SrV6O11 (P63/mmc): theory against experiment

Volume: lab: 10.70 Å³/atom (diffraction) | calculated: DFT (r2SCAN) 10.51 Å³/atom